crystal	space group	case	functional	atomic volume [Å³ per atom]	experiment
AlBaGe	#187	(0001)-plane biaxial strain: +1.5%	PET-OMAD-S (machine-learned potential)	28	-
SiC	#44	-	AM05	11	SiC (R3m): volume = 10.36 Å³/atom (diffraction)
Ga3PAs2	#44	-	GFN1-xTB (tight binding)	23	-
In6Te7	P21/m	at 4 GPa	DFT-PBEsol	27	-
VTaTiSi6	#3	-	DFT-PBEsol	14	-
AlB3N4	#44	-	revPBE+D3(BJ)	9	-
RuNbO4	Cmmm	-	PET-OMat-S (machine-learned potential)	12	-
Al4Sb3As	P-43m	-	MACE-MPA-0 (machine-learned potential)	28	-
Zn2SSe	Cm	-	DFT-PBE	22	-
cubic InN	-	(001)-plane biaxial strain: -3%	GFN1-xTB (tight binding)	17	unstrained InN (P63mc): volume = 15.39 Å³/atom (diffraction)
LaSb5O12	#166	-	revPBE	15	volume = 13.96 Å³/atom (293 K, diffraction)
Ge2CO2	#119	(001)-plane biaxial strain: -1.6%	PBE+D3(BJ)	12	-